DFT results

Q: What does r2SCAN+rVV10 give for C6H5F3N2OS (Pnma)?
A: The c-axis hole effective mass is 6.0 m_e and the hole effective mass along [010] is 15 m_e.

Task: estimate the r2SCAN result for Li4FeSbPo2O12 (P1).
Answer: effective mass of holes in a direction inclined at 9° to [1−10] 4.2 m_e and effective mass of holes in a direction inclined at 12° to [110] 6.1 m_e

Task: estimate the r2SCAN result for BaAg2SnS4 (I222).
Answer: hole effective mass along [010] 0.39 m_e, hole effective mass along the a axis 0.44 m_e and c-axis hole effective mass 0.82 m_e

Q: What does r2SCAN+U give for MnSe3O9 (Cc)?
A: The effective hole mass along a direction 17° from the a axis is 21 m_e.

Q: What does r2SCAN give for KGa(PO4)F (Pna21)?
A: The c-axis hole effective mass is 12 m_e and the hole effective mass along the a axis is 37 m_e.

Task: estimate the r2SCAN+U+rVV10 result for FeGaCl5 (C2/c).
Answer: hole effective mass along [010] 8.9 m_e and hole effective mass along the a axis 17 m_e

Task: estimate the r2SCAN+rVV10 result for FrSmZnSe3 (Cmcm).
Answer: hole effective mass along the a axis 0.28 m_e, c-axis hole effective mass 2.9 m_e and hole effective mass along [010] 4.9 m_e

Q: What does r2SCAN+rVV10 give for AmICl (Pnma)?
A: The hole effective mass along [010] is 22 m_e.

Task: estimate the r2SCAN+rVV10 result for C14H15FeNO2 (P21).
Answer: hole effective mass along [010] 47 m_e

Task: estimate the r2SCAN+rVV10 result for GeS (Imm2).
Answer: c-axis hole effective mass 0.40 m_e, hole effective mass along [010] 0.54 m_e and hole effective mass along the a axis 1.3 m_e
Experimentally, GeS (orthorhombic layered, Pnma) has a hole mass of 2.44 m_e (along c, 77 K, ARPES) and a hole mass of 1.59 m_e (along b, 77 K, ARPES).

Q: What does r2SCAN give for AgPbF4 (I4/mcm)?
A: The basal-plane hole effective mass is 3.8 m_e and the c-axis hole effective mass is 4.4 m_e.

Task: estimate the r2SCAN+rVV10 result for Ag2ZrCl6 (R-3).
Answer: basal-plane hole effective mass 3.2 m_e and c-axis hole effective mass 6.7 m_e

Task: estimate the r2SCAN result for RbNaMgO2 (C2/c).
Answer: hole effective mass along [010] 4.7 m_e, effective hole mass along a direction 3° from the a axis 6.2 m_e and effective hole mass along a direction tilted 3° from the normal to the a–b plane 8.7 m_e

Q: What does r2SCAN+U give for Co2PaUO8 (I-4m2)?
A: The basal-plane hole effective mass is 2.5 m_e and the c-axis hole effective mass is 1.4 m_e.

Task: estimate the r2SCAN result for LaF3 (Pmmn).
Answer: c-axis hole effective mass 2.1 m_e, hole effective mass along [010] 5.6 m_e and hole effective mass along the a axis 7.7 m_e

Q: What does r2SCAN+rVV10 give for CsGaS3 (P21/c)?
A: The m* of holes at 3° from the normal to (100) is 1.9 m_e, the hole effective mass along [010] is 3.5 m_e and the mh at 3° to [001] is 4.5 m_e.

Task: estimate the r2SCAN+U+rVV10 result for KLiCoCl4 (P21/m).
Answer: hole effective mass along [010] 1.1 m_e, mh* normal to the bc plane 8.0 m_e and c-axis hole effective mass 24 m_e

Task: estimate the r2SCAN+U result for NiMnP2O7 (C2).
Answer: hole effective mass along [010] 9.2 m_e and m* of holes at 31° from the normal to (100) 14 m_e

Task: estimate the r2SCAN+rVV10 result for Rb3Ho2TmTe6 (C2/m).
Answer: hole effective mass along [010] 0.37 m_e, hole effective mass along the a axis 0.37 m_e and effective hole mass along the ab-plane normal 2.6 m_e

Q: What does r2SCAN give for RbGd(SeO4)2 (C2/m)?
A: The hole effective mass along [010] is 5.5 m_e, the effective mass of holes in a direction inclined at 7° to [10−1] is 5.8 m_e and the effective mass of holes in a direction inclined at 4° to [101] is 22 m_e.

Q: What does r2SCAN give for Li2Ba2UO6 (R-3m)?
A: The basal-plane hole effective mass is 4.7 m_e and the c-axis hole effective mass is 9.4 m_e.

Task: estimate the r2SCAN result for Li4Np3S8 (R-3m).
Answer: basal-plane hole effective mass 8.7 m_e and c-axis hole effective mass 29 m_e

Q: What does r2SCAN give for Li2Ga3SbO8 (R-3m)?
A: The basal-plane hole effective mass is 2.9 m_e and the c-axis hole effective mass is 18 m_e.

Q: What does r2SCAN+rVV10 give for C10H4Br4N2 (Cc)?
A: The effective mass of holes in a direction inclined at 10° to [10−1] is 5.4 m_e, the effective mass of holes in a direction inclined at 11° to [101] is 16 m_e and the hole effective mass along [010] is 45 m_e.

Task: estimate the r2SCAN+rVV10 result for Na3RaAs2 (Immm).
Answer: hole effective mass along the a axis 0.54 m_e, hole effective mass along [010] 1.1 m_e and c-axis hole effective mass 2.4 m_e

Task: estimate the r2SCAN result for Fe2Si3 (P-4c2).
Answer: basal-plane hole effective mass 0.86 m_e and c-axis hole effective mass 0.26 m_e

Q: What does r2SCAN give for Ca2(OH)2IBr (Cm)?
A: The hole effective mass along [010] is 0.34 m_e.

Q: What does r2SCAN+rVV10 give for C10H12AgF4N2NbO3 (Cmme)?
A: The c-axis hole effective mass is 2.1 m_e.

Task: estimate the r2SCAN+rVV10 result for C32H28Cl2CuN4 (P-1).
Answer: effective mass of holes in a direction inclined at 7° to [110] 38 m_e

Q: What does r2SCAN give for KPaWO6 (Imma)?
A: The hole effective mass along [010] is 1.9 m_e, the c-axis hole effective mass is 3.6 m_e and the hole effective mass along the a axis is 3.7 m_e.

Task: estimate the r2SCAN+rVV10 result for Fr3MnH5 (I4/mcm).
Answer: basal-plane hole effective mass 0.70 m_e and c-axis hole effective mass 0.63 m_e

Q: What does r2SCAN+rVV10 give for defect chalcopyrite ZnGa2Te4 (I-4)?
A: The basal-plane hole effective mass is 0.48 m_e and the c-axis hole effective mass is 0.54 m_e.